Computed values

HSEsol gives W3VSe8 [P3m1, trigonal] a maximum site-projected spin moment of 1.141 μB.
rev-vdW-DF2 predicts that CuGe2Zn3O6 [P4mm] (on the lattice of CuGe2Sn3O6) has a maximum site-projected spin moment of 0.090 μB.
DFT-LDA gives Sr2MnO3Cl [P4/nmm, tetragonal] (ferromagnetic (100) planes stacked antiferromagnetically) a maximum site-projected spin moment of 3.331 μB and a total energy relative to the ferromagnetically initialized calculation of 8.28 meV per Mn atom.
PBEsol+U gives CdMnO3 [I4/mcm, tetragonal] a maximum site-projected spin moment of 2.758 μB.
DFT (PBE) gives TiBiSc2O6 [R3] (on the lattice of TiBiFe2O6) a maximum site-projected spin moment of 0.308 μB.
DFT (PBE) predicts that SrCaRuO4 [I4mm, tetragonal] (remark: doubtful) has a maximum site-projected spin moment of 0.179 μB.
DFT (PBE) predicts that Y2Fe17B3 [R-3m, rhombohedral] has a maximum site-projected spin moment of 2.630 μB.
Experimentally, unstrained CrSe (P63/mmc) has an ordered moment of 2.9 μB (powder, for Cr, in the basal plane, neutron diffraction). HSE06 hybrid DFT gives NiAs-type CrSe [P63/mmc] (+5.4% shear strain between [1-100] and [0001]) (remark: not the ground state) a maximum site-projected spin moment of 3.940 μB.
r2SCAN meta-GGA gives LuCr3B4O12 [R32, rhombohedral] a maximum site-projected spin moment of 2.890 μB.
When unstrained FeF2 (rutile, P42/mnm) is measured, the ordered moment is 4.05 μB (powder, for Fe, neutron diffraction). DFT (PBE) gives rutile iron(II) fluoride [P42/mnm, tetragonal] (ε_[001] = +1%, uniaxial) a maximum site-projected spin moment of 3.606 μB, an E_strain of 0.278 meV atom⁻¹ and an applied uniaxial stress (σ > 0 for tension) of 0.887 GPa.
DFT (PBEsol) gives TaNb2Co8Ni [Pmm2, orthorhombic] a maximum site-projected spin moment of 0.606 μB.
DFT (PBEsol) predicts that an isolated sheet of VSSe has a maximum site-projected spin moment of 0.706 μB.
revPBE gives ordered Na0.5Li0.5CrF4 [Immm, orthorhombic] (+1.6% equibiaxial strain in (100)) a maximum site-projected spin moment of 2.772 μB.
DFT (PBE) predicts that Lu2Mn6Rh3C6 [P6/mmm] has a maximum site-projected spin moment of 1.500 μB.
r2SCAN meta-GGA gives Co4GaAlO7 [P63/mmc, hexagonal] a maximum site-projected spin moment of 2.590 μB.
PBE+U predicts that K2Ni2O3F2 [C2/m, monoclinic] has a maximum site-projected spin moment of 2.030 μB.
PBE+U gives La3MnSnO8 [Cmcm, orthorhombic] a maximum site-projected spin moment of 2.080 μB.
r2SCAN+rVV10 predicts that SrMnF4 [I4/mcm] (on the lattice of CaMnF4) has a maximum site-projected spin moment of 4.182 μB.
DFT (PBEsol) gives AuCrO2 [R-3m] (remark: not the ground state) a maximum site-projected spin moment of 2.806 μB.
PBE+U predicts that NaNi2AgF7 [C2/c, monoclinic] has a maximum site-projected spin moment of 1.840 μB.
DFT (PBE) gives ordered In0.5Ga0.5FeO3 [P-3m1, trigonal] (+0.75% equibiaxial strain in (10-10)) a maximum site-projected spin moment of 3.580 μB, an E_strain of 0.590 meV atom⁻¹ and an average in-plane stress (tensile positive) of 1.339 GPa.
PBE+U gives Mg17Gd2Tc4 [I-42m, tetragonal] a maximum site-projected spin moment of 6.950 μB.
r2SCAN meta-GGA predicts that K2MnSi2O6 [C2221, orthorhombic] has a maximum site-projected spin moment of 4.470 μB.
In the lab, NiSb2O6 (P42/mnm) shows an ordered moment of 1.6 μB (for Ni, 1.5 K, neutron powder diffraction). HSE03 predicts that rosiaite-type nickel antimonate [P-31m, trigonal] has a maximum site-projected spin moment of 1.770 μB.